{"compound": "rhombohedral Y2Pt3Cu", "space_group": "R-3m, No. 166", "system": "at the lattice parameters of Y2Ru3Cu", "method": "r2SCAN meta-GGA", "electrical resistivity at 300 K [μΩ cm]": 34.2}
{"compound": "rhombohedral Ba2Mg3Al", "space_group": "R-3m, No. 166", "method": "AM05", "density of states within about 0.2 eV of the Fermi energy [states/eV per atom]": 0.835}
{"compound": "rhombohedral Ba2PdSe", "space_group": "R-3m, No. 166", "method": "DFT (PBEsol)", "directionally averaged hole effective mass (harmonic mean) [m₀]": 0.332, "G_Hill [GPa]": 17.93, "VRH-averaged elastic modulus E [GPa]": 46.17, "elastic stiffness coefficient c11 [GPa]": 58.25, "elastic stiffness coefficient c12 [GPa]": 21.17}
{"compound": "Mg2TiGeO6", "space_group": "C2/m", "method": "WC", "volume [A^3/atom]": 9.6}
{"compound": "tetragonal SrAg2S2", "space_group": "I41/amd, No. 141", "system": "-2% axial strain in the [110] direction", "method": "HSE06 hybrid DFT", "unit-cell edge length a [angstrom]": 6.124, "unit cell dimension c [angstrom]": 12.85, "density [g/cm^3]": 5.066, "mean NN distance [angstrom]": 2.508, "minimum distance from S to its nearest neighbors [angstrom]": 2.389, "longest center-to-vertex distance in the S coordination polyhedron [angstrom]": 2.389}
{"compound": "isoferroplatinum (FePt3)", "method": "EAM (force field)", "remark": "not the ground state", "volume [A^3/atom]": 13.9, "measured": "volume 14.42 Å³/atom (diffraction)"}
{"compound": "trigonal TiMnTe4", "space_group": "P-3m1, No. 164", "system": "+2.25% shear, axes [11-20] and [0001]", "method": "PBEsol+SOC", "density of states within about 0.2 eV of the Fermi energy [states/eV per atom]": 0.667, "highest spin magnetic moment among all atomic sites [μB]": 3.025, "maximum magnitude of the site-projected orbital moment [μB]": 0.077}
{"compound": "CaAgP", "space_group": "P63/mmc", "method": "DFT (PBEsol)", "remark": "without LO-TO splitting", "top zone-centre optical mode [cm⁻¹]": 275}
{"compound": "tetragonal Y2LuGaN", "space_group": "P4/mmm, No. 123", "method": "r²SCAN+SOC", "formation energy [eV/atom]": -1.13}
{"compound": "cubic ordered Al0.5Ga0.5Co", "space_group": "Fm-3m, No. 225", "method": "HISS", "remark": "without LO-TO splitting", "top zone-centre optical mode [cm⁻¹]": 353}
{"compound": "RhCu2Al3", "space_group": "P4/mmm", "method": "PET-OMat-S (machine-learned potential)", "elastic stiffness coefficient c44 [GPa]": 90.04, "VRH Poisson's ratio": 0.380}
{"compound": "triclinic RuSn4P4", "space_group": "P1, No. 1", "method": "PBEsol+DMFT", "max. long-lived d moment (PM state) [μB]": 0.052, "largest instantaneous d-electron local moment [μB]": 1.359}